Computed values

According to r²SCAN, a neutral Sn-site vacancy (site 3 of 4) in Sn₇Y₃ (No. 65) (supercell size: 30 atoms, chemical potential limit: Y-rich) has a defect formation energy of -0.11 eV.
At the GGA-PBEsol level, Ge at the Al position (site 5 of 5) in ordered In₀.₂₅Ga₀.₁₂₅Al₀.₆₂₅As (No. 6) (1 in every 10 substituted) shows a calculated widest gap near the Fermi level of 0.330 eV and a calculated gap between filled and empty levels of 0.000 eV.
According to r²SCAN, neutral Cd on the Hg site (site 2 of 3) in ordered Cd₀.₅Hg₀.₅Se (No. 156) (36-site supercell, all Δμ = 0 relative to the elemental phases) has a defect formation energy of -1.03 eV.
At the r2SCAN+rVV10 level, ilmenite TiNiO₃ (remark: not the ground state) shows a largest spin moment on one atom of 1.659 μB. Experimentally, TiNiO3 (R-3) has an ordered moment of 2.25 μB (powder, for Ni, neutron diffraction).
According to r²SCAN, VNaCs₂I₆ (No. 164) has a lattice constant a of 8.226 Å and a lattice constant c of 7.401 Å.
According to LDA, Sn₂CrHf₆ (No. 189) has a density of states within about 0.4 eV of the Fermi level of 0.902 states/eV per atom.
At the LDA level, L21 AlNi₂Ta(110) (12.6 Å thin film) (remark: doubtful: it includes the strain energy of another functional's geometry) shows a surface energy of 2.38 J/m2.
According to LDA, Au₂Pd₃NiTa₂ (No. 21) (remark: doubtful: it includes the strain energy of another functional's geometry) has an energy of formation of -0.31 eV/atom.
At the r²SCAN level, RhCr(100) (No. 65) (5.7 Å thin film) (remark: doubtful) shows a density of states within about 0.2 eV of the Fermi level of 1.071 states/eV per atom.
According to GGA-PBEsol, a neutral Bi vacancy in Sc2Cu2Bi (P4/mbm) (30-atom cell) has a density of states within about 0.4 eV of the Fermi level of 0.646 states/eV per atom.
According to GGA-PBEsol, Na₂RbSbO₄(100) (No. 121) (8.9 Å thin film) has an electron affinity of 3.80 eV.
At the GGA-PBEsol level, TiCs₂F₄Cl₂ (No. 12) (remark: without LO-TO splitting) shows a top optical phonon of 585 cm-1.
According to HISS, InYSe₂(112̄0) (No. 160) (6.1 Å thin film) (remark: doubtful: it includes the strain energy of another functional's geometry) has a surface energy of 0.58 J/m2.
At the HSE06 level, P substituting for Sn in Sr2SnO4 (P42/ncm) (1 in 4) shows a calculated widest gap near the Fermi level of 2.729 eV and a calculated gap between filled and empty levels of 0.000 eV. Experimentally, undoped Sr2SnO4 (Cmce) has an optical gap of 4.6 eV (roughly, at an unstated temperature, by optical absorption).
At the PET-OMAD-S (machine-learned potential) level, the (010) surface of ZrPt6Zn5 (Cmmm) (6.0 Å film) shows a surface energy of 1.61 J/m2.
At the HSE06 level, AlLiS₂ (No. 122) shows a volume of 19.7 Å³/atom.